Formula  Space group  Case  Method  Remark  Result  measured
Pt$_2$Cu$_3$Al$_2$ intermetallic  R3m  -  DFT (r2SCAN)  -  energy of formation -0.2 eV/atom  -
rutile TaO$_2$  -  -  LAK  -  density of states within about 0.2 eV of the Fermi level 0.345 states/eV per atom  -
strontium nickel hydride (Sr$_2$NiH$_4$)  I4/mmm  -  DFT-PBEsol  -  mean electron mass 0.36 m_e  -
C$_2$H$_8$ClNOSn  P$\bar{1}$  -  B3PW91  -  calculated smallest direct gap 5.329 eV  -
cesium scandium bromide (Cs$_2$ScBr$_5$)  P4/mmm  on the lattice of Cs2ScCl5  PET-OMAD-S (machine-learned potential)  -  shear modulus (Hill average) 10.88 GPa; Young's modulus (Hill average) 28.16 GPa; elastic constant C11 36.81 GPa; elastic constant C12 7.28 GPa; elastic constant C13 12.93 GPa; elastic constant C33 82.46 GPa  -
ordered Sn$_{0.5}$Ge$_{0.5}$Se  Pm  -1.5% uniaxial strain along [010]  r²SCAN+rVV10  -  longest distance from Se to its first shell of neighbours 2.792 Å; mean transverse strain 0.748 %  -
manganese nickel silicide (Mn$_2$Ni$_5$Si)  Pbam  -  PBEsol+DMFT  -  largest lasting moment of a d shell in the paramagnet 3.526 μB; largest instantaneous moment of a d shell 3.678 μB  -
niobium selenide (Nb$_2$Se$_3$)  P2$_1$/m  +2.4% biaxial strain in the (100) plane  hybrid DFT (HSE06)  -  calculated band gap 0.0 eV  unstrained Nb2Se3 (P21/m): band gap 0 eV (a metal, no gap)
TlAgMnSnCl6  R3  -  WC  -  net moment 0.5 μB/atom  -
KBe4As3  P4/mmm  -  CHGNet 0.3.0 (machine-learned potential)  -  volume 17 Å³/atom  -
C$_4$H$_{20}$Cl$_6$Ir$_2$O$_6$  P$\bar{1}$  at 4 GPa  DD-RSH-CAM  -  calculated band gap 5.9 eV  -
tin sulfide (SnS)  P2$_1$/m  -  PET-MAD-S 1.6 (machine-learned potential)  -  volume 25 Å³/atom  SnS (Pnma): volume 24.31 Å³/atom (diffraction)
Nb$_3$Cu intermetallic  Pm$\bar{3}$n  on the lattice of Nb3Au  rSCAN  -  density of states within about 0.2 eV of the Fermi level 1.424 states/eV per atom  -
barium molybdenum oxide (Ba$_6$Mo$_3$O$_{14}$)  P3  -  DFT (r2SCAN)  -  lattice constant a 9.617 Å; lattice constant c 5.182 Å; density 5.345 g/cm³; mean distance to the nearest neighbour 2.076 Å  -
indium gallium arsenide (In$_2$GaAs$_3$)  C2/m  -  TASK  -  density of states within about 0.4 eV of the Fermi level 0.260 states/eV per atom  -
niobium tin sulfide (Nb$_2$Sn$_3$S$_{10}$)  C2/m  +1.5% shear strain between [010] and [100]  r²SCAN+D3(BJ)  -  calculated smallest direct gap 0.533 eV  -
Pt$_2$Ni$_2$AgRu$_3$ intermetallic  I4mm  on the lattice of Pt2Ni2CuRu3  MS0  -  density of states within about 0.2 eV of the Fermi level 1.242 states/eV per atom  -
CH4N2Se  P21/c  -  HSE06+D3  -  calculated band gap 4.9 eV  -
PtCu$_2$Al intermetallic  P4/mmm  -  DFT (r2SCAN)  -  bulk modulus 182 GPa  -
silver platinum boride (AgPtB)  P$\bar{3}$m1  -  hybrid DFT (HSE06)  doubtful: the cells may differ in a second way, such as a distortion that only some of them made, so their differences needn't come from the stated change  density of states within about 0.4 eV of the Fermi level 0.331 states/eV per atom  -
Pd2Pt2Al  I4/mmm  +2% uniaxial strain along [100]  EAM (force field)  -  energy relative to the unstrained cell 2.907 meV/atom; uniaxial stress, positive in tension 2.934 GPa  -
mercury chromium oxide (HgCr$_2$O$_4$)  I4$_1$/amd  -1% biaxial strain in the (100) plane  hybrid DFT (HSE06)  -  net moment 0.0 μB/atom  -
CaLaCuAsP  Cm  -  DFT-PBEsol  -  density 4.787 g/cm³; mean distance to the nearest neighbour 2.684 Å; lattice constant a 7.305 Å; lattice constant b 12.65 Å; lattice constant c 7.848 Å; β of the conventional cell 90.03 °  -
C$_{10}$H$_6$N$_2$O$_4$  P$\bar{1}$  at 1.5 GPa  r²SCAN+D3(BJ)  -  lattice constant a 6.767 Å; lattice constant b 7.304 Å; lattice constant c 8.972 Å; density 1.821 g/cm³; mean distance to the nearest neighbour 1.175 Å; shortest distance from N to its first shell of neighbours 1.222 Å  -
calcium mercury arsenide (CaHgAs)  C2/m  -  OFR2  -  energy of formation -0.7 eV/atom  -
Co$_4$AgIr intermetallic  P4/mmm  -  WC  -  density of states within about 0.2 eV of the Fermi level 1.305 states/eV per atom; spin polarisation near the Fermi level -35.99 %; largest spin moment on one atom 1.743 μB  -
SrRu2Pb2  I4/mmm  on the lattice of SrRu2Ge2  DFT-PBEsol  -  density of states within about 0.2 eV of the Fermi level 0.545 states/eV per atom  -
C$_4$H$_{14}$I$_2$CoN$_2$O$_6$  P2$_1$/c  -  DFT (r2SCAN)  without LO-TO splitting  top optical phonon 3623 cm-1  -
ordered CsAl$_{0.5}$Ga$_{0.5}$C$_2$O$_6$  P$\bar{1}$  +2% uniaxial strain along [100], other dimensions held  PET-OMat-S (machine-learned potential)  -  energy relative to the unstrained cell 2.357 meV/atom; uniaxial stress, positive in tension 2.666 GPa  -
CsAs4N3O6  P6/mmm  -  DFT (r2SCAN)  -  hole mass (harmonic mean over directions) 2.351 m_e  -
4H-SnS2  P63mc  -2% uniaxial strain along [11-20]  HSE06+BSE  -  median energy of the optical transitions 5.555 eV  -
tantalum vanadium oxide (Ta$_3$VO$_8$)  I$\bar{4}$2m  -  DFT (r2SCAN)  -  density of states within about 0.4 eV of the Fermi level 0.332 states/eV per atom; spin polarisation near the Fermi level 96.31 %; largest spin moment on one atom 2.063 μB  -